Within HSE, a neutral Se vacancy defect (VSe) (site 1 of 3) in trigonal ordered WS0.5Se1.5 (P3m1) (calculated in a cell of 24 atoms) is found to have a calculated largest energy gap near the Fermi level of 1.086 eV and a calculated E_LUMO − E_HOMO of 1.086 eV.
Within DFT-LDA, the (11-20) surface of SrMg2N2 (P-3m1) (7.3 Å film) is found to have a VBM depth below vacuum of 3.64 eV.
Within PBE+D3(BJ), a two-dimensional (2D) nanosheet of monoclinic MoSSe (Cm) (3-layer-thick film) is found to have an energy of cleavage of 0.56 J/m².
The (0001) surface of 4H-Ge (13.1 Å thick hydrogen-passivated film) was studied in GGA-PBEsol, where its VBM depth below vacuum equals 4.32 eV.
TiN (P63/mmc) was studied in r²SCAN, where its density of states within about 0.4 eV of the Fermi energy equals 0.368 states/eV per atom.
The (100) surface of orthorhombic AlPd4Zn (Pmn2_1) (4.1 Å thick film) was studied in GGA-PBEsol (remark: doubtful), where its density of states within about 0.2 eV of the Fermi energy equals 0.400 states/eV per atom.
Nb on the Ti site (NbTi) in CSnTi2 MAX phase (biaxially strained by +1.6% in the ordered crystal's own (0001) plane, 1 out of 16) was studied in optB88-vdW, where its density of states within about 0.4 eV of the Fermi energy equals 0.529 states/eV per atom.
Zn substituting for Pt in PtPdSi2 (Pmc21) (25% Zn) was studied in SCAN, where its density of states within about 0.4 eV of the Fermi energy equals 0.275 states/eV per atom.
The (001) surface of BaPtSi (P213) (13.3 Å film) was studied in CHGNet 0.3.0 (machine-learned potential), where its surface energy γ equals 0.48 J/m².
Br on the Cl site (BrCl) in rhombohedral CaCl2 (R-3m) (substituted fraction x = 1/32) was studied in DFT-LDA (remark: doubtful: it includes the strain energy of another functional's geometry), where its ΔE_sub equals 0.39 eV.
A two-dimensional (2D) nanosheet of 6H-CdI2 (P3m1) (3-layer-thick film) was studied in PBE+D3(BJ), where its VBM depth below vacuum equals 6.24 eV.
Within PBE+U, a two-dimensional (2D) nanosheet of Cl6Mg2Zn is found to have a CBM depth below vacuum of 3.11 eV.
Within GGA-PBEsol, Al3V3C4O4 (Pm) (remark: doubtful: it includes the strain energy of another functional's geometry) is found to have an E_form of -0.99 eV atom⁻¹.
TaNbN2 (Pmm2) was studied in revPBE, where its density of states within about 0.4 eV of the Fermi energy equals 0.086 states/eV per atom.
Within GGA-PBEsol, a two-dimensional (2D) nanosheet of TaTe2 is found to have a calculated electronic band gap of 0.00 eV.
TiMo3N4 (P-6m2) was studied in PET-OMAD-S (machine-learned potential), where its Hill-averaged shear modulus GH equals 204.0 GPa, its VRH Young's modulus equals 504.0 GPa, its single-crystal elastic constant C11 equals 553.0 GPa, its single-crystal elastic constant C12 equals 181.2 GPa, its single-crystal elastic constant C13 equals 181.4 GPa and its single-crystal elastic constant C33 equals 669.6 GPa.
Within r²SCAN, vanadium on the Hf site in monoclinic GeHfO4 (C2/c) (substituted fraction x = 1/4) (remark: doubtful: it includes the strain energy of another functional's geometry) is found to have a ΔE_sub of 5.40 eV.
Within HSE06@PBE, the (100) surface of orthorhombic GeO4Zr (Cmmm) (13.1 Å thick film) is found to have a calculated electronic band gap of 2.86 eV.
A neutral Cu vacancy defect (VCu) in hexagonal CuPSr (P6_3/mmc) (relative to the pure elements, supercell of 24 atoms) was studied in GGA-PBE (remark: doubtful: it includes the strain energy of another functional's geometry), where its defect formation energy equals 0.61 eV.
Within r²SCAN, the (10-10) surface of rhombohedral COY2 (R-3m) (6.0 Å thick film) is found to have a density of states within about 0.2 eV of the Fermi energy of 0.402 states/eV per atom.
The (100) surface of tetragonal ClOPSb2 (P4/nmm) (5.8 Å thick film) was studied in GGA-PBEsol, where its electron work function equals 4.36 eV.
Within HSEsol, rhombohedral GeS (R3m) (remark: doubtful: the gap is so narrow that the bands may be crossed or inverted) is found to have a calculated electronic band gap of 0.12 eV. As measured, GeS (orthorhombic layered alpha-GeS, Pnma) has a band gap of 1.69 eV (0 K, optical absorption).
Zn on a lattice site (ZnAs) in orthorhombic As (substituted fraction x = 1/24) was studied in r²SCAN (remark: doubtful), where its density of states within about 0.4 eV of the Fermi energy equals 0.168 states/eV per atom.
As substituting for Se (site 4 of 4) in NbWS2Se2 (Pm) (12.5% As) was studied in GFN1-xTB (tight binding), where its density of states within about 0.4 eV of the Fermi energy equals 0.573 states/eV per atom.